First-principles data

1. SnCd2SiN4 in Pmn2_1, No. 31: the Wannier-Mott model (on r²SCAN's masses and permittivity) (remark: by the Wannier-Mott model) calculated exciton binding energy Eb accounted for in the optical band gap 0.04 eV
2. Sr4Te3 in R-3m, No. 166: r²SCAN theoretical density 4.19 g/cm^3, energy relative to competing phases 53 meV/atom, E_coh 3.69 eV atom⁻¹, density of states at the Fermi level 0.18 per eV per atom
3. BaNiO3-type TiBaSe3: r²SCAN+rVV10, with independent particles extinction coefficient k of the film at 365 nm 1.39, n_film(365 nm) 2.77
4. spinel Fe2ZnO4 in Fd-3m, No. 227, (100) face: r²SCAN+U γ_surf 1.31 J m⁻²
5. As3TeSe2 in P-3m1: HSE06, intrinsic part, bands filled at 300 K spin-Hall conductivity (SHC) at the HSE06 level 55 ħ/e S/cm, HSE06 intrinsic SHC for a spin current polarized along its flow direction 28 ħ/e S/cm
6. Cu2WTe4 in I-42m: an optimally tuned hybrid with spin-orbit coupling calculated bandgap 0.99 eV
7. TaCuRb2S4 in Fddd, No. 70: HSEsol calculated bandgap 3.40 eV
8. inverse spinel Mg2SnO4 in Imma: r²SCAN+rVV10 volume per atom 11.4 Å³/atom
9. orthorhombic Cu3YBa2O7: r²SCAN theoretical density 6.43 g/cm^3, energy relative to competing phases 9 meV/atom, E_coh 5.12 eV atom⁻¹, density of states at the Fermi level 0.19 per eV per atom; vs measured: density = 6.38 g/cm³ (X-ray density)
10. Mg2ZrN2 in P-3m1: r²SCAN ρ(300 K) 16.7 μΩ·cm
11. AlIn2P3 in I-4m2, No. 119: r²SCAN incompressibility 75 GPa
12. Ga4HgSb4Te in R3m, No. 160: r²SCAN+rVV10, harmonic minimum optical phonon frequency at q = 0 (r2SCAN, imaginary given as negative) 20 cm^-1, maximum Γ-point phonon frequency ω_max (r²SCAN, no non-analytic term correction) 225 cm^-1, softest cell-doubling zone-boundary phonon in r2SCAN (imaginary frequencies given as negative) 9 cm^-1, largest imaginary phonon frequency (r2SCAN, given as negative, 0 if none) 0 cm^-1, upper limit of the r2SCAN phonon spectrum 229 cm^-1, mode-averaged phonon frequency ω_avg from the r2SCAN meta-GGA 134 cm^-1
13. Sb3AsTe6 in P2_1/m, No. 11: r²SCAN+D4 calculated bandgap 0.16 eV
14. ZnLiRbTe2 in I-4m2, No. 119: r²SCAN ε_elec from r2SCAN 5.47
15. HfMnI6 in P-31c, No. 163: r²SCAN+rVV10 incompressibility 15 GPa
16. VRb2F4 in I4/mmm, No. 139: r²SCAN heat of formation -3.05 eV atom⁻¹
17. black phosphorus (P): HSE calculated direct gap Eg^dir 0.67 eV; vs measured: band gap = 0.3 eV (black phosphorus, bulk)
18. L21 SnNi2Sc: r²SCAN+rVV10 volume per atom 14.8 Å³/atom; vs measured: volume = 15.10 Å³/atom (diffraction)
19. NaFe3Al9 in C2/m: r²SCAN largest atomic magnetic moment 2.08 μB, magnetisation μ0M 0.32 T, absolute DOS spin polarization at EF 29 %, ferromagnetic stabilization energy relative to the lowest competing magnetic order 20 meV per magnetic atom
20. In4BaSe7 in Pmn2_1, No. 31: strained cells' stresses (r²SCAN+rVV10) longitudinal elastic constant supplied to AMSET 36 GPa
21. NiCu2O3 in Pmmn, No. 59: r²SCAN theoretical density 6.63 g/cm^3, energy relative to competing phases 44 meV/atom, E_coh 4.35 eV atom⁻¹
22. AgTlO2 in R-3m, No. 166: HSE calculated bandgap 0.26 eV
23. SnZn3Rh4 in P4/mmm, No. 123: r²SCAN theoretical density 10.71 g/cm^3, energy relative to competing phases -3 meV/atom, E_coh 4.21 eV atom⁻¹, density of states at the Fermi level 0.30 per eV per atom
24. Mn2Co in I4/mmm: Meep, on r²SCAN wire-grid extinction ratio (ER) at λ = 365 nm 37.4 dB, WGP transmittance at 365 nm 67 %
25. Ir2Co5 in C2/m, No. 12: r²SCAN modulus of elasticity in shear 104 GPa, modulus of elasticity in tension 270 GPa
26. HfSc2Se4 in Cmmm, No. 65: r²SCAN+rVV10 volume per atom 22.1 Å³/atom
27. BeMgSi2P4 in I-4, No. 82: AMSET without the carriers' screening of phonons (r²SCAN's bands fitted to HSE06's, with spin-orbit coupling) μp at 600 K from AMSET 44 cm² V⁻¹ s⁻¹, (S²σ)_max for hole doping (AMSET, T = 600 K) 39.5 μW/(cm K²), p-type Seebeck coefficient S (10¹⁹ cm⁻³, 600 K, AMSET) 485 μV/K, peak p-type ZT at 600 K with an assumed lattice thermal conductivity 1.27, hole mobility μh at 600 K along the second-highest-mobility axis (AMSET) 43 cm² V⁻¹ s⁻¹, polar optical phonon scattering rate of holes in the pure crystal at 600 K 43.8 per ps
28. VCa3O6 in Cmc2_1, No. 36: r²SCAN volume per atom 14.1 Å³/atom
29. Al2GeS in I-42d, No. 122: HSE06, on the structure from r²SCAN ε∞ (HSE06) 8.68
30. CdMg2Se3 in Cmc2_1, No. 36: r²SCAN+rVV10 calculated bandgap 2.55 eV
31. MgSrGe in Pnma, No. 62: r²SCAN heat of formation -0.63 eV atom⁻¹
32. Ca3AsN in Pnma, No. 62: r²SCAN+rVV10 lattice thermal conductivity κa at 300 K from r2SCAN BTE calculations 2.44 W/m·K, κph(300 K) parallel to b from the Peierls–Boltzmann equation at the r²SCAN level 2.23 W/m·K, lattice thermal conductivity along the c axis at 300 K (BTE, r2SCAN) 2.33 W/m·K, phonon mean free path at 50% cumulative lattice thermal conductivity at 300 K (BTE, r2SCAN) 2.7 nm, average lattice thermal conductivity κL at 300 K without isotope scattering (Boltzmann transport equation, r2SCAN) 2.37 W/m·K, τ_4ph⁻¹/τ_tot⁻¹ for heat-carrying modes (r2SCAN-BTE, T = 300 K) 13.8 %